First-principles data

Formula  Space group  Theory  Result  experimental value
trigonal BaNi6B4  No. 164  DFT-r2SCAN  average atomic basin volume of barium from Bader analysis 24.4 Å3; average atomic basin volume of nickel from Bader analysis 12.7 Å3; average atomic basin volume of boron from Bader analysis 8.6 Å3  -
monoclinic Sc6SnGe2Se3  No. 12  DFT-r2SCAN  electronic DOS at the Fermi energy 0.20 per eV per atom  -
rhombohedral KSmSe2  No. 166  r2SCAN+rVV10  electron eff. mass (ab plane) 0.46 m_e; effective mass of electrons along the crystallographic c axis 0.72 m_e  -
δ-YH2  Fm-3m  DFT-r2SCAN  bare intraband plasma frequency ħω_p 4.74 eV; ħω of the lowest plasmon 1.67 eV; onset of interband transitions 2.03 eV; width of the transparent window on the high-energy side of the plasmon 0.36 eV; fraction of incident sunlight absorbed by an opaque specimen 49 %; luminous transmittance T_lum for a 10 nm thin film 67 %  YH2 (Fm-3m): plasma energy = 4.45 eV (film, ellipsometry)